Simulation summary

compound, space group, case, experiment, method, remark, result
Sn₁₃HgSe₂₆, P1̄, -, -, r²SCAN+rVV10, -, density 5.86 g/cm³; energy above competing phases 24 meV/atom; cohesive energy 3.31 eV/atom; states at Fermi level 0.14 per eV per atom
LiBaSb, P63/mmc, -, -, r²SCAN+rVV10, -, formation energy -1.15 eV per atom
Pt₃PdBa₄Si₄, R3, -, -, PBEsol, -, mean energy of a set of vacancies 2.24 eV
OsSrBaLiO₆, F4̄3m, -, -, HSE06, -, computed least direct gap 0.24 eV
K4Pd2GeSi9S24, P4/n, -, -, r2SCAN, -, bulk modulus 16 GPa
zinc-blende aluminium phosphide, -, (110) face, -, r2SCAN, -, ionization energy 5.96 eV
Al₂MgCaLi₂N₄, Pc, -, -, HSE06, -, computed least direct gap 4.43 eV
Mg6SnO8, P4332, -, -, "a learned potential, on a structure that the potential relaxed and DFT didn't", -, "volume by a learned potential, on a structure that it relaxed and DFT didn't 10.08 Å³ per atom; formation energy by a learned potential, on a structure that it relaxed and DFT didn't -2.847 eV per atom; energy above rivals by a learned potential, on a structure that it relaxed and DFT didn't 55 meV per atom"
dhcp gold, -, -, "Au (fcc, Fm-3m): mean surface energy 1.4 J/m² (solid surface tension)", r²SCAN+rVV10, -, mean surface energy of the equilibrium shape 1.29 J/m²; flatness of the equilibrium shape 1; elongation of the equilibrium shape 1.01; sphericity of the equilibrium shape 0.95; formation energy of a 5 nm particle 0.176 eV per atom
In₃BiTe₂, I4/mmm, -, -, r²SCAN+rVV10, -, shear modulus 24 GPa; Young's modulus 62 GPa
AlAsS₄, P4̄2c, -, -, r2SCAN, -, bulk modulus 15 GPa
ZnMgAs₂, P2₁/c, -, -, r²SCAN+rVV10, -, density 4.85 g/cm³; energy above competing phases 73 meV/atom; cohesive energy 2.78 eV/atom
Al₂CoMo₃Ti₂, C2/m, -, -, r2SCAN, the magnetic order is undecided, magnetic moment 0.00 μB per atom
La₄Sb₃F₃, R3̄m, -, -, r²SCAN+rVV10, -, volume 25.3 Å³ per atom
NaBa₂O₆, P4₂/mnm, -, -, r2SCAN, -, density 4.27 g/cm³; energy above competing phases 103 meV/atom; cohesive energy 4.04 eV/atom; states at Fermi level 0.23 per eV per atom
yttrium(III) iodide (YI₃), R3̄, -, -, r²SCAN+rVV10, -, bulk modulus 12 GPa
Heusler Co2TiAl, Fm-3m, -, "ordered moment 0.35 μB (for Co), saturation moment per atom 0.1875 μB (5 K, SQUID magnetometry)", r2SCAN, -, largest atomic moment 1.11 μB; magnetisation 0.00 T; size of the spin polarisation at Fermi level 0.00 %; lead of parallel spins over the best other order -23 meV per magnetic atom
delafossite CuScO2, R-3m, (01-12) surface, -, r2SCAN, -, ionization energy 4.75 eV
Ta₉O₂₅As, I4̄, -, -, r2SCAN, -, shear modulus 86 GPa; Young's modulus 224 GPa
SnHg₂Ag₂NbZr₁₄, P4₂/m, (211) face, -, r²SCAN+rVV10, -, surface energy 2.03 J/m²
NbCrCoNiO₆, R3, -, -, HSE06, -, computed band gap 3.32 eV
CdI2-type GeI2, P-3m1, -, -, r²SCAN+rVV10, -, magnetic moment 0.00 μB per atom
SnZn₂O₂, P2/m, (001) face, -, r²SCAN+rVV10, -, surface energy 0.45 J/m²
Zn₂GeSiN₄, I4̄, -, -, "a hybrid's calculation of manganese's light (HSE06 ΔSCF on r²SCAN+U's structure, scaled to measurement)", -, energy of Mn²⁺'s emission 1.96 eV